Calculated properties

Compound; Symmetry; System; Functional; Remark; Result; experiment
SnAs; Fm-3m; on the lattice of SnP; GGA-PBEsol; -; "mean distance to the nearest neighbour 2.758 Å; mean distance from the As site to its 6 nearest neighbours 2.758 Å"; -
HfZrO3S; Pmm2; -; GGA-PBEsol; -; electron effective mass 0.62 electron masses; -
Be3ZnO4; Amm2; -; MACE-MPA-0 (machine-learned potential); -; volume 8.7 Å³ per atom; -
Pb2LaVO6; Pmm2; -; MACE-MPA-0 (machine-learned potential); -; lowest optical phonon at the zone centre (negative if imaginary) -253.4 cm⁻¹; -
PdSe; P6_3mc; -; SevenNet-l3i5 (machine-learned potential); doubtful: it relaxed to a cell whose proportions differ from the given one's by over 8%; formation energy -0.26 eV per atom; -
CoFe; Pm-3m; at a pressure of 6 GPa; CHGNet 0.3.0 (machine-learned potential); without LO-TO splitting; highest zone-center phonon 185 cm⁻¹; -
TaW; R-3m; -; EAM (force field); -; volume 16.8 Å³ per atom; -
Si7C3; R3m; +1.5% (0001) biaxial strain; BLYP; doubtful; energy relative to the unstrained cell 3.515 meV/atom; -
body-centered cubic Ag; -; -; GGA-PBE; -; volume 18.0 Å³ per atom; Ag (Fm-3m): volume 17.05 Å³/atom (293 K, diffraction)
Al4TeSeS2; P3m1; -; HSE; -; calculated band gap 0.91 eV; -
Mo2SSe3; Imm2; -; r²SCAN+D3(BJ); -; longest distance from S to its first shell of neighbours 2.416 Å; -
NbMo; Cmmm; -; r²SCAN; -; "density 9.398 g/cm³; mean distance to the nearest neighbour 2.770 Å; lattice constant a 3.224 Å; lattice constant b 4.595 Å; lattice constant c 4.505 Å; shortest distance from Mo to another atom 2.770 Å"; -